Sc3TiN4 (Cmmm), (010) surface / r²SCAN / surface energy 1.41 J/m2
LaTe3(001) surface (P21/m) / vdW-DF-cx / surface energy 0.26 J/m2
NbKN2 (Pna21) / r²SCAN / shear modulus 30 GPa / Young's modulus 76 GPa
Zn2CuNi12V (P4/mmm) / r²SCAN / energy above competing phases 18 meV/atom / cohesive energy 4.33 eV/atom / states at Fermi level 0.72 per eV per atom
La4RbSb2AsTe2 (R3m) / HSE / theoretical least direct gap 0.99 eV / theoretical band gap with spin-orbit coupling 0.15 eV
Hf3InS6 (R-3m) / r²SCAN+rVV10 / shear modulus 20 GPa / Young's modulus 50 GPa
MgTl2B4O10(011) surface (P21/c) / r²SCAN / surface energy 1.10 J/m2
Ca2BaH6(0001) surface (P-62m) / r²SCAN / surface energy 0.46 J/m2
ordered Sr0.5Ca0.5O (R-3m) / a fit to the RPA's screening (on r²SCAN's bands) / inverse range of the screening 1.42 Å⁻¹
RhZr2B6 (Pbam), neutral point defect V_Zr / r²SCAN / change of the net moment by a vacancy 0.00 μB
Nb3Te2 (I4/mmm) / r²SCAN+rVV10 / net moment 0.00 μB/atom
IrBaO3 (Pnma) / r²SCAN / volume 14.8 Å³/atom; vs experiment: IrBaO3 (Pm-3m): volume = 13.79 Å³/atom (diffraction)